Computed values

| compound | symmetry | system | observed | functional | volume [Å³/atom] |
|---|---|---|---|---|---|
| cubic Mg4SnSiO8 | F-43m | - | - | PBE+D3(BJ) | 10 |
| monoclinic PtPdTe2S2 | P2/m | - | - | r2SCAN | 23 |
| CsCl-type CsI | Pm-3m | - | volume 47.62 Å³/atom (diffraction) | PET-OMAD-S (machine-learned potential) | 46 |
| Ti3Co3Ge2Si | P-6 | +1.5% biaxial strain in the (10-10) plane | - | PBE | 14 |
| CdSnO2 | P4mm | - | - | LDA | 16 |
| L10 MnGa | - | (001) plane strained biaxially by +1% | - | PBE | 14 |
| alpha-Si3N4 | P31c | (0001) plane strained biaxially by +0.5% | unstrained Si3N4 (P31c): volume 10.49 Å³/atom (diffraction) | PBE | 11 |
| trigonal CoPdCu | P-3m1 | (0001) plane strained biaxially by +1.5% | - | SevenNet-0 (machine-learned potential) | 13 |
| orthorhombic Ta3Nb3Zn4 | Amm2 | - | - | MACE-MPA-0 (machine-learned potential) | 17 |
| tetragonal MgTiO3 | P4mm | - | MgTiO3 (R-3): volume 10.25 Å³/atom (diffraction) | PBE+U | 13 |
| hexagonal Ag2V3S6Te | P-62m | - | volume 17.74 Å³/atom (293 K, diffraction) | PET-MAD-S 1.6 (machine-learned potential) | 18 |
| tetragonal W3MoO12 | I4mm | (100) plane strained biaxially by +1.5% | - | PBEsol | 14 |
| tetragonal InGaPAs | P-4m2 | (001) plane strained biaxially by +1.5% | - | PBEsol | 24 |
| cubic CoPd | Pm-3m | - | - | MEAM (force field) | 13 |
| tetragonal FeGa2 | P4/mmm | - | - | PBE | 15 |
| cubic Li | Im-3m | - | volume 21.61 Å³/atom (293 K, diffraction) | PET-OMat-S (machine-learned potential) | 20 |